[rev-vdW-DF2] Al2Sn intermetallic (I4/mmm, No. 139) (remark: doubtful: it relaxed to a cell whose proportions differ from the given one's by over 8%): V/N = 21.5 Å3/atom
[GGA-PBEsol] B11 TiCu: electronic DOS in a window of about ±0.2 eV centered on the Fermi energy = 0.598 states/eV per atom, average electron speed at the Fermi level = 3.828 10⁵ m/s, m.p. = 1183 K [experiment: melting point = 1258 K]
[RPBE] GeSi2O6 (C2, No. 5): V/N = 13.5 Å3/atom
[PET-OMat-S (machine-learned potential)] Ta3Mo3Ga2C4 (P3m1) (remark: without LO-TO splitting): highest-frequency Γ mode without LO–TO splitting = 641 cm-1
[MACE-MPA-0 (machine-learned potential)] ordered Ga0.2Al0.8Sb (Cm, No. 8): lowest zone-center optical phonon frequency (negative if imaginary) = 56.15 cm-1
[GGA-PBEsol] AgAl4 (P-6m2), -2% biaxial strain in the (11-20) plane: electronic DOS in a window of about ±0.2 eV centered on the Fermi energy = 0.376 states/eV per atom, strain energy Es = 6.755 meV atom⁻¹, half-trace of the in-plane stress tensor (compression negative) = -3.190 GPa
[r²SCAN] ZrNbSiN (R3m, No. 160): V/N = 14.8 Å3/atom
[GGA-PBEsol] ScTaO4 (P-4m2): V/N = 10.4 Å3/atom